Simulation summary

MoRh2Zn (I4/mmm) by PET-OMAD-S (machine-learned potential) -> mean atomic volume 14 Å^3/atom
Ga2AlAs3 (gallium aluminum arsenide) (I-4m2, no. 119) by PBEsol -> mean atomic volume 23 Å^3/atom
Sr-Ag-Al compound Sr2Ag2Al (Immm, no. 71) by r²SCAN+SOC -> mean atomic volume 27 Å^3/atom
GaInMg4N8Sb2 (Pm, no. 6) by MACE-MPA-0 (machine-learned potential) -> mean atomic volume 14 Å^3/atom
W-Ru-Zn compound WRu2Zn (Fm-3m, no. 225) by PET-OMat-S (machine-learned potential) -> mean atomic volume 14 Å^3/atom
Al2AsSb (R3m, no. 160), +3% strain applied along the [0001] axis by PBEsol -> mean atomic volume 26 Å^3/atom
AsIn2P (C2/m, no. 12) by GFN1-xTB (tight binding) -> mean atomic volume 28 Å^3/atom
Mg3ZnTe4 (I-42m) by r²SCAN+rVV10 -> mean atomic volume 32 Å^3/atom
Re3S3Se2Te (Cm) by LDA -> mean atomic volume 19 Å^3/atom
TaSi2 (tantalum silicide) (Fddd, no. 70) by SevenNet-0 (machine-learned potential) -> mean atomic volume 15 Å^3/atom; vs measured: TaSi2 (P6422): volume = 14.47 Å³/atom (diffraction)
AlBGa3P5 (R3m, no. 160) by GFN1-xTB (tight binding) -> mean atomic volume 20 Å^3/atom
GeSb (Fm-3m, no. 225) by LAK -> mean atomic volume 26 Å^3/atom
Bi2Ge3SeTe5 (R3m, no. 160) by rVV10 -> mean atomic volume 31 Å^3/atom
S3SeZr2 (Pm, no. 6) by rVV10 -> mean atomic volume 24 Å^3/atom
Nb-Al compound NbAl (P63/mmc, no. 194) by PET-OMAD-S (machine-learned potential) -> mean atomic volume 17 Å^3/atom
Rb3Cr3Se5S (Cm) by MACE-MPA-0 (machine-learned potential) -> mean atomic volume 25 Å^3/atom